Calculated properties

In the lab, ThTi2O6 (C2/m) shows a volume of 12.84 Å³/atom (diffraction).
Task: estimate the DFT (r2SCAN) result for ThTi2O6 in P-31m.
Answer: average volume per atom 12.6 Å³ per atom

Q: What does DFT (r2SCAN) give for KLiTa4Te3 in Cmcm?
A: The average volume per atom is 24.7 Å³ per atom.

Q: What does r²SCAN+rVV10 give for In2Ta3S6 in R32?
A: The average volume per atom is 21.4 Å³ per atom.

Task: estimate the r²SCAN+rVV10 result for Cs3Pd6In2Sn4 in P-3m1.
Answer: average volume per atom 33.7 Å³ per atom

Q: What does DFT (r2SCAN) give for famatinite Ga0.75Al0.25As?
A: The average volume per atom is 22.8 Å³ per atom.

Q: What does r²SCAN+rVV10 give for hexagonal alpha-Al2S3?
A: The average volume per atom is 21.4 Å³ per atom.

Q: What does r²SCAN+rVV10 give for Ge4Te3Se4 in P-1 (spin polarization neglected)?
A: The average volume per atom is 28.9 Å³ per atom.

In experiments on TaOI2 (C2/m), the volume is 26.61 Å³/atom (293 K, diffraction).
Task: estimate the rev-vdW-DF2 result for TaOI2 in C2/m.
Answer: average volume per atom 27.0 Å³ per atom